[PET-MAD-S 1.6 (machine-learned potential)] C15 V2Hf: mean atomic volume = 16.3 Å3/atom; vs measured: volume = 16.87 Å³/atom (diffraction)
[PET-OMat-S (machine-learned potential)] ruthenium nickel germanide (RuNiGe2) [P2_1], -2.4% (010) biaxial strain, out-of-plane dimension fixed: strain energy = 18.59 meV per atom, mean in-plane stress σ_∥ (positive = tensile) = -9.676 GPa
[PET-OMat-S (machine-learned potential)] intermetallic RhCu3 [R-3m]: E_f = 0.03 eV per atom
[PBEsol] Cu2O [Pn-3m]: mean atomic volume = 12.8 Å3/atom; vs measured: volume = 12.96 Å³/atom (diffraction)
[LDA] Ge3Si5C4 [P3m1]: electronic DOS in a window of about ±0.4 eV centered on the Fermi energy = 0.227 states/eV per atom
[LDA] cobalt nickel silicide (Co3NiSi4) [R3], +1% equibiaxial strain in (11-20): mean atomic volume = 10.5 Å3/atom
[PBEsol] intermetallic AgLi5AlSn [R3m]: mean atomic volume = 16.8 Å3/atom
[LAK] Hf2NTe [Pmm2] (remark: doubtful: it includes the strain energy of another functional's geometry): E_f = -0.64 eV per atom